rev-vdW-DF2 gives NbTeTi (space group #129) a formation enthalpy of -0.45 eV atom⁻¹. DFT (LDA) predicts that CClN (space group #44) has a formation enthalpy of 0.31 eV atom⁻¹. PET-OMat-S (machine-learned potential) gives AuFe2Zr3 (space group #123) a formation enthalpy of -0.32 eV atom⁻¹. MS2 gives CoPd2Zr (space group #123) a formation enthalpy of -0.58 eV atom⁻¹. DFT-HSE06 gives CuNi2Sn (space group #59) (remark: doubtful: it includes the strain energy of another functional's geometry) a formation enthalpy of -0.19 eV atom⁻¹. DFT-r2SCAN predicts that GeLiP (space group #160) has a formation enthalpy of -0.37 eV atom⁻¹. DFT (LDA) gives AlGa3Hg2In2 (space group #71) a formation enthalpy of 0.06 eV atom⁻¹. SevenNet-l3i5+D3(BJ) (machine-learned potential) gives C2H8CdI2N4O2 (space group #14) a formation enthalpy of -0.62 eV atom⁻¹. DFT-r2SCAN predicts that BeF4Li2 (space group #121) has a formation enthalpy of -3.25 eV atom⁻¹. In the lab, BeF4Li2 (R-3) shows a formation enthalpy of -2273 kJ/mol (298 K, Kubaschewski's thermochemical tables). DFT-HSE06 predicts that C12H12Cl12 (space group P-1) (remark: doubtful: it includes the strain energy of another functional's geometry) has a formation enthalpy of -0.17 eV atom⁻¹. LAK predicts that CsRbAu2SSe (space group Amm2) (remark: doubtful: it includes the strain energy of another functional's geometry) has a formation enthalpy of -0.94 eV atom⁻¹. WC gives double perovskite Ba2MgMoO6 (remark: doubtful: it includes the strain energy of another functional's geometry) a formation enthalpy of -2.84 eV atom⁻¹.